First-principles data

## trigonal Ga$_{3}$NPAs (#156), +2.4% (11$\bar{2}$0) biaxial strain
PBE results
a-axis lattice constant: 3.794 angstrom
unit-cell edge length c: 9.454 angstrom
mass density: 4.737 g/cm^3
nearest-neighbor distance averaged over all atoms: 2.217 angstrom
minimum first-shell distance around N: 1.993 angstrom
distance from N to its farthest first-shell neighbor: 2.380 angstrom

## chalcopyrite ZnSnAs$_{2}$, P = 3 GPa
PBE results
a-axis lattice constant: 5.842 angstrom
unit-cell edge length c: 11.74 angstrom
mass density: 5.535 g/cm^3
nearest-neighbor distance averaged over all atoms: 2.494 angstrom
minimum first-shell distance around Sn: 2.622 angstrom
distance from Sn to its farthest first-shell neighbor: 2.622 angstrom
measured: ZnSnAs2 (chalcopyrite, I-42d) at ambient pressure: a = 5.851, c = 11.704 Å (298 K), density 5.533 g/cm³ (298 K, X-ray)

## hexagonal Sc$_{3}$In$_{2}$Ga$_{3}$ (#187), uniaxially strained by -1% along [0001]
LDA results
a-axis lattice constant: 6.328 angstrom
unit-cell edge length c: 4.534 angstrom
mass density: 6.057 g/cm^3
nearest-neighbor distance averaged over all atoms: 2.866 angstrom
minimum first-shell distance around In: 2.931 angstrom
distance from In to its farthest first-shell neighbor: 3.171 angstrom

## trigonal CrTi$_{4}$NbN$_{6}$ (#164), uniaxially strained by -0.5% along [0001]
PBEsol results
a-axis lattice constant: 2.992 angstrom
unit-cell edge length c: 14.44 angstrom
mass density: 6.235 g/cm^3
nearest-neighbor distance averaged over all atoms: 2.091 angstrom
minimum first-shell distance around Cr: 2.047 angstrom
distance from Cr to its farthest first-shell neighbor: 2.047 angstrom

## cubic BaMgFeH$_{6}$ (#216)
PBEsol results
a-axis lattice constant: 7.220 angstrom
mass density: 3.945 g/cm^3
nearest-neighbor distance averaged over all atoms: 1.806 angstrom

## tetragonal LaYPt$_{4}$Ga$_{4}$ (#99), P = 12 GPa
PBEsol results
a-axis lattice constant: 4.045 angstrom
unit-cell edge length c: 10.50 angstrom
mass density: 12.44 g/cm^3
nearest-neighbor distance averaged over all atoms: 2.559 angstrom
minimum first-shell distance around Pt: 2.352 angstrom
distance from Pt to its farthest first-shell neighbor: 2.498 angstrom

## hexagonal LaCoSb (#194)
PBE results
a-axis lattice constant: 4.402 angstrom
unit-cell edge length c: 17.10 angstrom

## cubic double perovskite Sr$_{2}$CrReO$_{6}$, +1.5% (111) biaxial strain
PBE results
remark: doubtful
a-axis lattice constant: 7.919 angstrom
mass density: 6.818 g/cm^3
nearest-neighbor distance averaged over all atoms: 2.138 angstrom
minimum first-shell distance around O: 1.979 angstrom
distance from O to its farthest first-shell neighbor: 1.980 angstrom
out-of-plane strain ε$_{⊥}$ for the (111) orientation: -1.181 %
measured: unstrained Sr2CrReO6 (Fm-3m): a = 7.815 Å (powder, X-ray diffraction)